Simulation summary

Compound	Symmetry	System	Theory	Remark	Result	experiment
Pt2Mo-type VNi2	Immm	(100) surface, 3.7 Å film	DFT (PBEsol)	-	DOS within ~0.2 eV of E_F 1.533 states/eV per atom	-
ZnSnSb2	P-4m2	(001) surface, 4.7 Å film	DFT (PBEsol)	-	surface formation energy 0.2 J/m^2	-
TiMo3Te8	Pm, No. 6	isolated sheet, 2L	DFT-LDA	-	DOS within ~0.2 eV of E_F 0.414 states/eV per atom	-
HfZr4N5	C2/m, No. 12	C on the N site (CN) (site 2 of 3), 1/15 substitution	DFT (PBE)	-	DOS within ~0.4 eV of E_F 0.302 states/eV per atom	-
PbCdS2	Pmn21	(100) surface, 3.9 Å film	DFT (PBEsol)	-	theoretical band gap E_g 1.4 eV	-
Zr2BC	R-3m, No. 166	-	DFT (PBE)	-	unit-cell edge length a 3.361 Å; c 16.96 Å; mass per unit volume 6.161 g cm⁻³; nearest-neighbor distance averaged over all atoms 2.379 Å; minimum atomic pair distance r_min 2.356 Å	-
Ti3W3C5	Cm, No. 8	neutral missing Ti atom (VTi) (site 1 of 2), 33-atom simulation cell	DFT (PBEsol)	-	avg. 1NN radial relaxation around the defect (+ outward, − inward) 0.003 Å; largest displacement magnitude among host-lattice atoms 0.070 Å	-
gold (Au)	Fm-3m, No. 225	-	revPBE+D3(BJ)	-	cell volume per atom 17 Å^3/atom	volume = 16.96 Å³/atom (diffraction)
ScZrGa2Ge2	Amm2	(010) surface, 9.7 Å film	DFT-LDA	-	DOS within ~0.2 eV of E_F 0.471 states/eV per atom	-
HfZrNbTe6	-	isolated sheet	DFT (PBEsol)	-	work function 4.7 eV	-
ZrHf3O8	P2/m, No. 10	Cl on the O site (ClO) (site 3 of 4), 1/16 substitution	SevenNet-l3i5 (machine-learned potential)	-	substitution energy 3.9 eV	-
SnSi2Ge3	Cm, No. 8	-	PET-OMat-S (machine-learned potential)	-	wavenumber of the lowest-lying optical phonon at the Brillouin zone centre (negative if imaginary) 67.52 1/cm	-
Zr3CN	R3c, No. 161	-	PET-OMAD-S (machine-learned potential)	-	ΔH_f -1.2 eV per atom	-
K2PtC2	-	(11-20) surface slab, ~10 Å thick, indexed on the ordered crystal's axes, outermost K replaced by Na	HSE06@PBE	-	theoretical min. direct gap 1.176 eV	-
Fe3Co2	R-3m, No. 166	-	DFT (PBE)	-	theoretical band gap E_g 0.0 eV	-
Mo2Te3S	Cm, No. 8	isolated sheet, 1-layer	r2SCAN meta-GGA	doubtful	IP 4.9 eV	-
Janus PtSSe	P3m1	sheet, 2 layers	PBE+D3(BJ)	doubtful	IP 5.7 eV	-
NbWTi2O8	Pm, No. 6	neutral missing Ti atom (VTi) (site 1 of 2), 24-atom simulation cell	DFT-LDA	-	DOS within ~0.4 eV of E_F 0.168 states/eV per atom	-
Nb3VN4	P-6m2, No. 187	C on the N site (C_{N}) (next to 6 Nb), dopant: C, 25%	r2SCAN meta-GGA	-	unit-cell edge length a 2.958 Å; c 10.86 Å; avg. dopant–NN distance (6 neighbors) 2.177 Å; volume change per atom 1.223 %	-
FeMoSi2	P21, No. 4	-	r2SCAN+rVV10	-	magnetic moment 0.4 μB/atom	-
FeCoB2	Pmn21, No. 31	-	DFT (PBE)	doubtful: it includes the strain energy of another functional's geometry	ΔH_f -0.4 eV per atom	-
Ga8TeSe3S4	-	isolated sheet	r2SCAN meta-GGA	-	nearest-neighbor distance averaged over all atoms 2.386 Å; thickness d from the bottommost to the topmost atom 5.074 Å; unit-cell edge length a 7.459 Å; lattice parameter b 12.89 Å; average distance from Se to its 3 nearest neighbors 2.461 Å; average distance from Te to its 3 nearest neighbors 2.622 Å	-
Co6Pd (100)	C2/m, No. 12	8.4 Å thick layer	MEAM (force field)	-	surface formation energy 2.1 J/m^2	-
NbRuAl2 (100)	I-4m2, No. 119	3.9 Å thick layer	rSCAN	-	work function 4.0 eV	-